First-principles data

Experimentally, unstrained GaZn2CuS4 (I-42m) has a volume of 19.03 Å³/atom (299 K, diffraction). Within PET-OMat-S (machine-learned potential), stannite-type GaZn2CuS4 (uniaxial strain ∥ [001]: +1.5%) is found to have a volume per atom of 20 Å^3/atom. Ru3PbO8 (space group Cmmm, #65) (-1% equibiaxial strain in (001)) was studied in LDA, where its electronic density of states near the Fermi level (within about 0.4 eV) equals 0.552 states/eV per atom, its strain energy equals 2.386 meV atom⁻¹ and its mean in-plane normal stress in the tension-positive convention equals -2.985 GPa. Within MACE-MPA-0 (machine-learned potential), Mn4CaEuP4 (space group P2/m, #10) is found to have a volume per atom of 17 Å^3/atom. Within PBEsol, Ge3Si (space group P3m1, #156) is found to have a volume per atom of 22 Å^3/atom. Mn2SbP2 (space group P63/mmc, #194) was studied in rev-vdW-DF2, where its crystal density equals 6.261 g/cm³, its average distance from each atom to its closest neighbor equals 2.371 Å, its length of lattice vector a equals 3.191 Å, its c lattice constant equals 17.66 Å and its mean Mn-site bond distance (CN = 3) equals 2.284 Å. Within SevenNet-0 (machine-learned potential), ScMg2PO2 (space group I4/mmm, #139) is found to have a volume per atom of 14 Å^3/atom. Within AM05, VSi (space group Cmmm, #65) (remark: without LO-TO splitting) is found to have a highest optical phonon frequency at Γ of 436 cm-1. When unstrained Ge2N2O (Cmc21) is measured, the volume is 13.68 Å³/atom (diffraction). Ge2N2O (space group Cmc21, #36) (-1% equibiaxial strain in (010)) was studied in PET-OMat-S (machine-learned potential), where its volume per atom equals 14 Å^3/atom.